1. TiO3 (space group R-3c), on the lattice of IrO3: vdW-DF (remark: doubtful: a missing or small moment may come from starting with too little spin, or none) magnetization M 0.00 μ_B/atom
2. monoclinic CsRbBi2F8 (space group C2): DFT (r2SCAN) volume 19.1 Å³ per atom
3. RhPt5 (space group Cmmm), +1.5% biaxial strain in the (010) plane: MACE-MPA-0 (machine-learned potential) (remark: without LO-TO splitting) highest optical phonon frequency at Γ 183 cm^-1
4. orthorhombic Cs2SnBrCl3I2 (space group Fmm2), +3% biaxial strain in (100), no Poisson relaxation: DFT (r2SCAN) calculated bandgap energy 1.59 eV
5. monoclinic CoPt3 (space group C2/m): PBEsol+SOC magnetization M 0.67 μ_B/atom [experimental value: Co0.25Pt0.75 (Pm-3m): saturation moment per atom 0.7 μB]
6. trigonal Ba3OS2 (space group P-3m1), uniaxial strain ε = +2.4% along [1-100]: DFT-PBEsol volume 27.8 Å³ per atom
7. Ca2HfZrSbP3 (space group Pm), +0.5% biaxial strain in the (001) plane: DFT-PBEsol near-Fermi-level density of states (DOS, window half-width ≈ 0.2 eV) 0.194 states/eV per atom, strain-induced change in total energy 0.407 meV per atom, average in-plane stress (σ_xx + σ_yy)/2 (tensile > 0) 0.627 GPa
8. monoclinic Cd4Hg2S3TeSe2 (space group Cm), -1.2% equibiaxial strain in (001): DFT-PBEsol lowest zone-centre optic mode frequency (negative when imaginary) 22.53 cm^-1
9. Zr2S3Se (space group P3m1): DFT (LDA) (remark: doubtful: it includes the strain energy of another functional's geometry) ΔH_f -1.57 eV atom⁻¹
10. Al5As4Sb (space group Imm2): DFT (LDA) directional harmonic mean hole mass ⟨1/m_h*⟩⁻¹ 0.336 m_0
11. monoclinic TaNb3B3C (space group Cm): DFT (r2SCAN) ρ 9.398 g cm⁻³, average nearest-neighbor distance 2.119 Å, a-axis length 6.567 Å, lattice parameter b 6.254 Å, c-axis lattice parameter 4.638 Å, β (conventional cell) 110.7 °
12. rhombohedral CdGaAsS (space group R3m): DFT (LDA) electron effective mass 0.05 m_0
13. rhombohedral RbN3 (space group R-3m): DFT-PBEsol ΔH_f -0.23 eV atom⁻¹ [experimental value: RbN3 (I4/mcm): formation enthalpy -0.29 kJ/mol]
14. rhombohedral FrYSe2 (space group R-3m): DFT-PBEsol (remark: without LO-TO splitting) highest optical phonon frequency at Γ 200 cm^-1
15. tetragonal Ca2HgNSb (space group P4/mmm): DFT-PBEsol ΔH_f -0.67 eV atom⁻¹
16. hexagonal TaHfInC (space group P-6m2): hybrid DFT (HSE06) calculated bandgap energy 0.00 eV
17. Ti2Zr2GeSi (space group P4mm): MACE-MPA-0 (machine-learned potential) second-order elastic constant C44 56.54 GPa, Poisson's ratio (Hill) 0.305
18. hexagonal LiBaP (space group P63/mmc): DFT (r2SCAN) volume 25.6 Å³ per atom
19. cubic CuLi (space group Pm-3m): MS2 volume 12.0 Å³ per atom
20. SrCaS2 (space group P4/mmm), +1.5% biaxial strain in the (001) plane: DFT (r2SCAN) a-axis length 4.228 Å, c-axis lattice parameter 5.860 Å, ρ 3.041 g cm⁻³, average nearest-neighbor distance 2.930 Å, shortest Sr–neighbor distance in the first coordination shell 2.930 Å, first-shell Sr bond distance (max.) 2.989 Å
21. orthorhombic HgV2O6 (space group Amm2): DFT-PBEsol (remark: without LO-TO splitting) highest optical phonon frequency at Γ 1055 cm^-1
22. tetragonal BaCa5Ga2O2 (space group I4/mmm): r2SCAN+D4 near-Fermi-level density of states (DOS, window half-width ≈ 0.4 eV) 0.423 states/eV per atom
23. MgHgS2 (space group Cm): PET-MAD-S 1.6 (machine-learned potential) lowest zone-centre optic mode frequency (negative when imaginary) 59.39 cm^-1
24. trigonal SrTiV2O8 (space group P-3m1): DFT (r2SCAN) (remark: doubtful) directional harmonic mean hole mass ⟨1/m_h*⟩⁻¹ 2.081 m_0
25. triclinic Be2Zn3CdS4Te2 (space group P1): DFT (r2SCAN) electron effective mass 0.21 m_0
26. tetragonal GeNb2GaSb2 (space group P-4m2): PET-OMat-S (machine-learned potential) ΔH_f -0.32 eV atom⁻¹
27. V5Cr (space group P4/mmm): DFT (r2SCAN) a-axis length 2.945 Å, c-axis lattice parameter 8.923 Å, ρ 6.583 g cm⁻³, average nearest-neighbor distance 2.538 Å
28. Cu2GaPSe4 (space group I-42m), on the lattice of Cu2GaAsSe4: DFT-PBEsol lowest zone-centre optic mode frequency (negative when imaginary) 51.93 cm^-1
29. orthorhombic PbMg3SeTe3 (space group Pmm2): DFT-PBEsol (remark: without LO-TO splitting) highest optical phonon frequency at Γ 266 cm^-1
30. orthorhombic TiCoCu (space group Cmcm): AM05 (remark: doubtful: it includes the strain energy of another functional's geometry) ΔH_f -0.27 eV atom⁻¹
31. cubic LaPtSb (space group F-43m): PET-OMAD-S (machine-learned potential) volume 26.0 Å³ per atom
32. cubic Fr2BaSrF6 (space group Fm-3m), +2% equibiaxial strain in (111): HISS calculated bandgap energy 8.34 eV